Calculated properties

HSE predicts that CdI2-type magnesium diiodide has a ΔEf of -1.21 eV per atom. Measurements on it find a formation enthalpy of -364.1 kJ/mol (quoted from a thermochemical compilation).
revPBE gives K2Au2SnS4 (potassium gold tin sulfide) (P-1, #2) a ΔEf of -0.72 eV per atom.
RPA predicts that rock-salt lithium chloride (at the r2SCAN geometry) has a ΔEf of -2.10 eV per atom. Experimentally, LiCl (Fm-3m) has a formation enthalpy of -409 kJ/mol (298 K, thermochemical tables).
MS2 gives rhombohedral bismuth(III) iodide (R-3, #148) a ΔEf of -0.44 eV per atom. When it is measured, the formation enthalpy is -36 kcal/mol (AsI3 type, 298 K).
revPBE gives RbTbSe2 (rubidium terbium selenide) (R-3m, #166) a ΔEf of -1.70 eV per atom.
revPBE+D3 gives BrCsI2Pb (Pnma, #62) a ΔEf of -1.11 eV per atom.
OFR2 predicts that cementite (triiron carbide) (Pnma, #62) has a ΔEf of 0.06 eV per atom. Experiment gives it a formation enthalpy of 5.98 kcal/mol (orthorhombic, 298 K).
BEEF-vdW gives Ta4AlC3 (tantalum aluminum carbide) (P63/mmc, #194) a ΔEf of -0.56 eV per atom.
rVV10 predicts that Ba2ZrS4 (I4/mmm) has a ΔEf of -2.03 eV per atom.
r2SCAN+rVV10 predicts that wurtzite-stannite copper cadmium germanium sulfide (Pmn21, #31) has a ΔEf of -0.52 eV per atom.
revPBE+D3 predicts that LaIr3 (R-3m) has a ΔEf of -0.45 eV per atom.
vdW-DF2 predicts that 2D layered perovskite caesium antimony iodide has a ΔEf of -0.95 eV per atom.
r2SCAN+D3 predicts that platinum(IV) selenide (PtSe2) (P-3m1, #164) has a ΔEf of -0.45 eV per atom.
vdW-DF2 predicts that BGSe (BaGa4Se7) (Pc, #7) has a ΔEf of -0.87 eV per atom.
r2SCAN0 gives cubic rubidium tetrahydridoborate (F-43m, #216) a ΔEf of -0.46 eV per atom. Measurements on RbBH4 (Fm-3m) find a formation enthalpy of -246 kJ/mol (298 K).
RPA gives C15 Ir2Sc (at the r2SCAN geometry) a ΔEf of -0.72 eV per atom. Measurements on it find a formation enthalpy of -199 kJ/mol (by direct synthesis calorimetry).